First-principles data

Calculations on Ru3Ga in Fm-3m with PBEsol yield a net magnetic moment of 0.32 μB per atom.
With r2SCAN, we obtain for ordered Ta0.5Nb0.5Ru in P4mm (under biaxial strain of +1.5% in the (110) plane) a theoretical band gap of 0.00 eV.
With rev-vdW-DF2, we obtain for NbSi3C2Ge2 in P3m1 a theoretical band gap of 0.00 eV.
With PBE+D3, we obtain for ordered BaHg0.5Zn0.5O2 in P4/mmm (under biaxial strain of -2% in the (001) plane) a volume of 18.3 Å³ per atom.
Calculations on ScInGaN3 in P3m1 (+2.25% [1-100] uniaxial strain, lateral dimensions fixed) with GW (G0W0@PBE) yield a theoretical band gap of 1.16 eV.
With PBE, we obtain for YSc2In2N5 in R3m (+0.75% uniaxial strain along [1-100]) a mean transverse strain of -0.157 %.
With PBE, we obtain for CaPbTi2O6 in P4/mmm (pressure: 4 GPa) a volume of 11.8 Å³ per atom.
Calculations on CoPtCu2 in P4mm with EAM (force field) yield a bulk modulus of 150 GPa.
Calculations on beta-molybdenum(IV) telluride (under biaxial strain of +3% in the (001) plane) with LDA yield a theoretical band gap of 0.00 eV. Experimentally, MoTe2 (P21/m) has a band gap of 0.01 eV (film, 1 layer, Arrhenius fit of resistance near charge neutrality).
Calculations on ordered PbSi1.5Ge2.5 in I-4m2 with PBEsol yield a volume of 24.9 Å³ per atom.
With LDA, we obtain for Ba2Cu3O4Cl2 in I4/mmm a formation energy of -1.76 eV per atom.
Calculations on ordered InAs0.5Sb0.5 in P-4m2 with PBEsol yield a bulk modulus of 48 GPa.
With PBE, we obtain for Mo3Co2Al6 in P-1 a formation energy of -0.13 eV per atom.
With GFN1-xTB (tight binding), we obtain for ordered Ge0.9Si0.1 in Imm2 (remark: without LO-TO splitting) a highest zone-center phonon frequency of 308 cm⁻¹.
Calculations on Cd6Se5Te in R3 (+2% uniaxial strain along [0001]) with PBE0@PBE yield a theoretical band gap of 2.03 eV.
With HSE06+SOC, we obtain for B3 aluminium antimonide a theoretical band gap of 1.59 eV. Experiment gives it a band gap of 1.68 eV (27 K).
With r2SCAN, we obtain for BaPbHfZrO6 in Pmmm a lattice constant a of 4.170 Å, a lattice constant b of 5.894 Å, a lattice constant c of 5.895 Å, a density of 8.141 g/cm³, a mean distance to the nearest neighbour of 2.253 Å and a shortest distance from Pb to its first shell of neighbours of 2.947 Å.
With PBE, we obtain for ScSi2TaO8 in I-4 (constrained to the LuSi2TaO8 lattice) a theoretical smallest direct gap of 3.517 eV.
Calculations on TlAg3Se2 in C2/m (under biaxial strain of -1.6% in the (001) plane) with PBE yield a volume of 24.5 Å³ per atom.
With PBEsol, we obtain for GeSi2P4 in P21/m a volume of 21.9 Å³ per atom.
With LDA, we obtain for NbFeSb in F-43m a lowest optical phonon at the zone centre (negative if imaginary) of 216.4 cm⁻¹.
Calculations on LiMg2 in P63/mmc (+2% [0001] uniaxial strain, lateral dimensions fixed) with PBE yield an energy relative to the unstrained cell of 1.470 meV/atom and a uniaxial stress, positive in tension of 1.283 GPa.
With LAK, we obtain for H2MnO2 in C2/m (+2% [100] uniaxial strain, lateral dimensions fixed) a largest spin moment on one atom of 4.560 μB. In the lab, unstrained H2MnO2 (P-3m1) shows an ordered moment of 4.95 μB (for Mn, at a low temperature).
With optB86b-vdW, we obtain for YBi in Fm-3m (on the lattice of YSb) an elastic constant C44 of 19.30 GPa, a Poisson's ratio (Hill average) of 0.287, a longitudinal speed of sound in a polycrystal of 3.785 km/s, a transverse speed of sound in a polycrystal of 2.068 km/s and an elastic Debye temperature of 222.9 K.
Calculations on ordered PbS0.25Se0.25Te0.5 in P2/m with PBE yield a lattice constant a of 7.761 Å, a lattice constant b of 4.481 Å, a lattice constant c of 7.766 Å, a density of 7.791 g/cm³, a mean distance to the nearest neighbour of 3.115 Å and a β of the conventional cell of 109.5 °.
Calculations on CaHg5 in F-43m with PBE (remark: doubtful) yield a density of states at the Fermi level of 0.588 states/eV per atom.
With PBEsol, we obtain for VHfAs2Cl2 in P2/m (pressure: 0.5 GPa) a density of states within about 0.2 eV of the Fermi level of 0.458 states/eV per atom, a spin polarisation near the Fermi level of 31.22 % and a largest spin moment on one atom of 1.318 μB.
Calculations on NbPtSe2Te2 in P2/m with PBE+D3(BJ) yield a volume of 23.9 Å³ per atom.
With PBEsol, we obtain for TaW2Mo in P2/m (+0.75% biaxial strain in the (001) plane) a volume of 16.1 Å³ per atom.
Calculations on Cu2AuAg in Pmm2 with PBE+D3 yield a density of states within about 0.2 eV of the Fermi level of 0.284 states/eV per atom.
Calculations on Y6InC2Pb in P4/mmm with LDA yield a volume of 22.3 Å³ per atom.
With optB86b-vdW, we obtain for Fe2Ni in Cmme a volume of 11.0 Å³ per atom.